crystal  symmetry  system  method  remark  result  observed
ordered MgS0.125Se0.875  #156  -4.5% biaxial strain in (0001), no Poisson relaxation  HSE06  -  theoretical bandgap 3.96 eV  -
In4Al3NSb6  #160  -  PBEsol  -  density of electronic states g(E) within roughly 0.4 eV on either side of the Fermi level 0.127 states/eV per atom  -
Be8HfTa3  Fmmm  -  PET-OMat-S (machine-learned potential)  -  G_VRH 139.7 GPa; VRH Young's modulus 321.9 GPa; νH 0.152; polycrystalline longitudinal sound velocity 6.058 km/s; transverse sound velocity vt of the polycrystalline aggregate 3.881 km/s; Debye temperature derived from elastic moduli 557.0 K  -
Y3In4Al2  #12  -  r2SCAN  -  theoretical bandgap 0.00 eV  -
Ag2AlFeCl6I2  #1  AFM, alternating (010) planes  r2SCAN  -  atomic volume 31.6 Å3/atom  -
Sr2FeMoO6  #123  -  PBEsol  -  atomic volume 12.1 Å3/atom  Sr2FeMoO6 (I4/mmm): volume 12.28 Å³/atom (diffraction)
In2SnSTe2  P3m1  -  LDA (VWN)  doubtful  density of electronic states g(E) within roughly 0.2 eV on either side of the Fermi level 0.455 states/eV per atom  -
SrTiH4  R-3m  -  r2SCAN  -  density of electronic states g(E) within roughly 0.2 eV on either side of the Fermi level 0.336 states/eV per atom  -
MgSnS2  #47  -  MACE-MPA-0 (machine-learned potential)  -  formation energy -0.85 eV/atom  -
ordered KTa0.5Nb0.5O3  #8  -  r2SCAN  -  static dielectric constant ε0 70.8  KTa0.5Nb0.5O3 (alloy): static permittivity 290 (at 12.5 GHz, 350 nm film on R-plane sapphire, resonant cavity)
Ca2ZnS3  #164  -  r2SCAN  -  effective mass of electrons 0.51 mₑ  -
ordered VMo0.5W0.5S4  #25  -  r2SCAN+rVV10  -  theoretical bandgap 0.00 eV  -
Lu2ZnNi2  #71  -4.5% strain applied along the [100] axis  PET-OMat-S (machine-learned potential)  -  atomic volume 17.4 Å3/atom  -
Ag2Li2TiS4  #121  +1% strain applied along the [001] axis  HSE06  -  theoretical min. direct gap 3.237 eV; median energy of optical transitions 5.940 eV  -
CaRuSi3  #65  -  r2SCAN  -  volumetric mass density 4.122 g/cc; mean distance to the closest neighbouring atom 2.489 angstrom; a-axis lattice constant 3.927 angstrom; b-axis lattice constant 21.99 angstrom; c 4.207 angstrom; average nearest-neighbor distance at the 5-coordinate Ru site 2.368 angstrom  -
MoSnS2Se2  C2/m  on the lattice of HfSnS2Se2  r2SCAN+rVV10  -  mean distance to the closest neighbouring atom 2.493 angstrom; average nearest-neighbor distance at the 6-coordinate Mo site 2.528 angstrom  -
Co4Zn3Sn  I4/mmm  on the lattice of Rh4Zn3Sn  LDA  -  density of electronic states g(E) within roughly 0.2 eV on either side of the Fermi level 0.884 states/eV per atom  -
Nb3B4  #71  -  LAK  -  density of electronic states g(E) within roughly 0.2 eV on either side of the Fermi level 0.271 states/eV per atom  -
Li4HF3  #221  +0.75% strain applied along the [111] axis  HSE06  doubtful: the differences between the cells may be largely numerical noise or rounding  hole conductivity effective mass (directional harmonic mean) 2.098 mₑ  -
SbAsTe3  P21/m  -  SCAN+rVV10  -  theoretical min. direct gap 0.504 eV  -
ordered BaIn2.5Al1.5  #115  -  MGGAC  doubtful  density of electronic states g(E) within roughly 0.2 eV on either side of the Fermi level 0.229 states/eV per atom  -
antifluorite Mg2Ge  -  -1% strain applied along the [001] axis  HSE06+BSE  -  median energy of optical transitions 2.845 eV  -
MgAgInSe2S  #1  P1-type order, 56% pairs of dissimilar atoms  MACE-MPA-0 (machine-learned potential)  -  formation energy -0.71 eV/atom  -
C5H8BrIN2OTe  P-1  -  r2SCAN+D3(BJ)  doubtful  effective mass of electrons 4.34 mₑ  -